First-principles data

Q: What does GGA-PBEsol give for TiNbC2 in P4/nmm (2 + 2 superlattice)?
A: The basal-plane ρe-ph at 300 K is 17.64 μΩ·cm, the ρph(300 K) along c is 26.04 μΩ·cm, the electron-phonon coupling parameter is 0.513 and the mean free path of electrons at 300 K is 6.201 nm.

Task: estimate the GGA-PBEsol result for alpha-Zr in P6_3/mmc.
Answer: basal-plane ρe-ph at 300 K 53.49 μΩ·cm, ρph(300 K) along c 44.05 μΩ·cm and mean free path of electrons at 300 K 3.080 nm
Experimentally, it has a resistivity of 40 μΩ cm (hcp, 293 K) and a resistivity of 42.4 μΩ cm (hexagonal, 293 K).

Q: What does GGA-PBEsol give for silver subfluoride (Ag2F) in P-3m1?
A: The basal-plane ρe-ph at 300 K is 10.17 μΩ·cm, the ρph(300 K) along c is 54.99 μΩ·cm, the electron-phonon coupling parameter is 0.270 and the mean free path of electrons at 300 K is 16.86 nm.
As measured, it has a resistivity of 90.9 μΩ cm (in the basal plane, 295 K, conductivity, along metallic layers).

Q: What does GGA-PBEsol give for RhLaGe3 in I4mm?
A: The basal-plane ρe-ph at 300 K is 24.33 μΩ·cm, the ρph(300 K) along c is 22.86 μΩ·cm, the electron-phonon coupling parameter is 0.335 and the mean free path of electrons at 300 K is 8.729 nm.
In the lab, RhLaGe3 (I4mm) shows an electron–phonon coupling constant of 0.34 (body-centred tetragonal, non-centrosymmetric, single crystal, by McMillan's formula, specific heat with McMillan inversion).

Task: estimate the r²SCAN result for Ag2O in P-3m1 (on the lattice of Ti2O).
Answer: basal-plane ρe-ph at 300 K 18.68 μΩ·cm, ρph(300 K) along c 16.89 μΩ·cm, electron-phonon coupling parameter 0.374 and mean free path of electrons at 300 K 6.028 nm

Q: What does GGA-PBEsol give for Mo3W in P4/mmm?
A: The basal-plane ρe-ph at 300 K is 6.044 μΩ·cm, the ρph(300 K) along c is 6.503 μΩ·cm, the electron-phonon coupling parameter is 0.382 and the mean free path of electrons at 300 K is 12.37 nm.

Task: estimate the GGA-PBEsol result for C15 Mo2Zr in Fd-3m (+1.2% biaxial strain in the (001) plane).
Answer: basal-plane ρe-ph at 300 K 13.17 μΩ·cm, ρph(300 K) along c 13.53 μΩ·cm, electron-phonon coupling parameter 0.296 and mean free path of electrons at 300 K 9.297 nm

Task: estimate the GGA-PBEsol result for CdTi in P4/nmm.
Answer: basal-plane ρe-ph at 300 K 21.10 μΩ·cm, ρph(300 K) along c 25.75 μΩ·cm, electron-phonon coupling parameter 0.394 and mean free path of electrons at 300 K 8.477 nm

Q: What does r²SCAN give for rutile IrO2?
A: The basal-plane ρe-ph at 300 K is 7.435 μΩ·cm, the ρph(300 K) along c is 12.46 μΩ·cm, the electron-phonon coupling parameter is 0.168 and the mean free path of electrons at 300 K is 15.40 nm.
Measurements on it find a resistivity of 28 μΩ cm (rutile, single crystal, in the basal plane, 300 K, resistivity) and a resistivity of 49 μΩ cm (rutile, single crystal, along c, 300 K, resistivity).

Task: estimate the GGA-PBEsol result for hcp Re in P6_3/mmc.
Answer: basal-plane ρe-ph at 300 K 14.28 μΩ·cm, ρph(300 K) along c 10.07 μΩ·cm, electron-phonon coupling parameter 0.675 and mean free path of electrons at 300 K 5.500 nm
As measured, it has a resistivity of 17.5 μΩ cm (single crystal, in the basal plane, 275 K), a resistivity of 17.63 μΩ cm (hcp, single crystal, along c, 300 K) and an electron–phonon coupling constant of 0.46 (by McMillan's formula).

Task: estimate the GGA-PBEsol result for TaZrC2 in P4/nmm (2 + 2 superlattice).
Answer: basal-plane ρe-ph at 300 K 19.94 μΩ·cm, ρph(300 K) along c 28.59 μΩ·cm, electron-phonon coupling parameter 0.504 and mean free path of electrons at 300 K 6.723 nm

Task: estimate the GGA-PBEsol result for Ni2YB2C in I4/mmm.
Answer: basal-plane ρe-ph at 300 K 26.52 μΩ·cm, ρph(300 K) along c 37.51 μΩ·cm, electron-phonon coupling parameter 0.592 and mean free path of electrons at 300 K 4.252 nm
Experimentally, it has a resistivity of 50 μΩ cm (polycrystal, 300 K, four-probe).

Task: estimate the r²SCAN result for HfB2 in P6/mmm (on the lattice of AlB2).
Answer: basal-plane ρe-ph at 300 K 2.663 μΩ·cm, ρph(300 K) along c 3.332 μΩ·cm, electron-phonon coupling parameter 0.105 and mean free path of electrons at 300 K 76.00 nm
Measurements on unstrained HfB2 (P6/mmm) find a resistivity of 10 μΩ cm. Measurements on unstrained HfB2 (hexagonal, P6/mmm) find a resistivity of 8.8 μΩ cm (298 K).

Task: estimate the GGA-PBEsol result for Ti2CAl MAX phase in P63/mmc.
Answer: basal-plane ρe-ph at 300 K 8.458 μΩ·cm, ρph(300 K) along c 33.59 μΩ·cm, electron-phonon coupling parameter 0.153 and mean free path of electrons at 300 K 15.86 nm
As measured, it has a resistivity of 36 μΩ cm (295 K) and a resistivity of 22.6 μΩ cm (298 K, electrical conductivity).

Q: What does GGA-PBEsol give for ZrTiN in P4/nmm?
A: The basal-plane ρe-ph at 300 K is 44.63 μΩ·cm, the ρph(300 K) along c is 53.72 μΩ·cm, the electron-phonon coupling parameter is 0.962 and the mean free path of electrons at 300 K is 2.131 nm.

Task: estimate the GGA-PBEsol result for MoTiN2 in P-6m2 (on the lattice of HfMoN2) (remark: doubtful).
Answer: basal-plane ρe-ph at 300 K 110.8 μΩ·cm, ρph(300 K) along c 156.4 μΩ·cm, electron-phonon coupling parameter 1.476 and mean free path of electrons at 300 K 1.043 nm